First-principles data

| Crystal | Symmetry | Case | Theory | Result | experiment |
|---|---|---|---|---|---|
| InFe2GaO6 | P-3m1 | spins ferromagnetic | GGA-PBEsol | lattice constant a 3.210 Å; lattice constant c 11.76 Å; density 6.208 g/cm³; mean distance to the nearest neighbour 1.935 Å | - |
| YSc2InN4 | I-4m2, tetragonal | - | GGA-PBEsol | lattice constant a 4.628 Å; lattice constant c 9.241 Å; density 5.867 g/cm³; mean distance to the nearest neighbour 2.241 Å; shortest distance from N to its first shell of neighbours 2.199 Å; longest distance from N to its first shell of neighbours 2.421 Å | - |
| TiPO4 | Cmcm | +0.5% biaxial strain in the (010) plane | GGA-PBEsol | lattice constant a 5.509 Å; lattice constant b 7.998 Å; lattice constant c 5.850 Å; density 3.681 g/cm³; mean distance to the nearest neighbour 1.620 Å; shortest distance from O to its first shell of neighbours 1.535 Å | TiPO4 (Cmcm): a = 5.298, b = 7.911, c = 6.347 Å (diffraction, on the paper's own axes) |
| DyMnAl4 | Pmma, orthorhombic | - | GGA-PBE | lattice constant a 7.741 Å; lattice constant b 4.004 Å; lattice constant c 6.838 Å | - |
| MnFeCo2Ni4 | Pmm2 | -2% uniaxial strain along [100] | GGA-PBE | lattice constant a 3.503 Å; lattice constant b 5.034 Å; lattice constant c 5.061 Å; density 8.622 g/cm³; mean distance to the nearest neighbour 2.486 Å; shortest distance from Co to its first shell of neighbours 2.468 Å | - |
| Sn5CdO6 | Pmm2, orthorhombic | +1% biaxial strain in the (001) plane | PBE+D3(BJ) | lattice constant a 3.894 Å; lattice constant b 11.52 Å; lattice constant c 4.651 Å; density 6.385 g/cm³; mean distance to the nearest neighbour 2.206 Å; shortest distance from Cd to its first shell of neighbours 2.238 Å | - |
| Hf4CN3 | Pmmm, orthorhombic | -1.2% uniaxial strain along [001] | GGA-PBE | lattice constant a 3.249 Å; lattice constant b 4.556 Å; lattice constant c 6.385 Å; density 13.49 g/cm³; mean distance to the nearest neighbour 2.264 Å; shortest distance from Hf to its first shell of neighbours 2.259 Å | - |
| Na2HgFeF7 | Ima2 | - | PBE+U | lattice constant a 11.05 Å; lattice constant b 7.775 Å; lattice constant c 7.917 Å | - |
| Tl5MnO4 | Pmn21, orthorhombic | - | PBE+U | lattice constant a 9.395 Å; lattice constant b 8.232 Å; lattice constant c 6.762 Å | - |
| PbCdSSe | P3m1, trigonal | +1% uniaxial strain along [11-20] | r²SCAN | lattice constant a 4.059 Å; lattice constant c 6.985 Å; density 7.122 g/cm³; mean distance to the nearest neighbour 2.842 Å; shortest distance from S to its first shell of neighbours 2.733 Å; longest distance from S to its first shell of neighbours 3.061 Å | - |
| In2NAs | R3m | - | r²SCAN | lattice constant a 3.898 Å; lattice constant c 39.19 Å; density 6.153 g/cm³; mean distance to the nearest neighbour 2.324 Å; shortest distance from In to its first shell of neighbours 2.159 Å; longest distance from In to its first shell of neighbours 2.593 Å | - |
| KCuWN2 | P-4m2 | - | GGA-PBEsol | lattice constant a 3.664 Å; lattice constant c 6.151 Å; density 6.324 g/cm³; mean distance to the nearest neighbour 2.195 Å | - |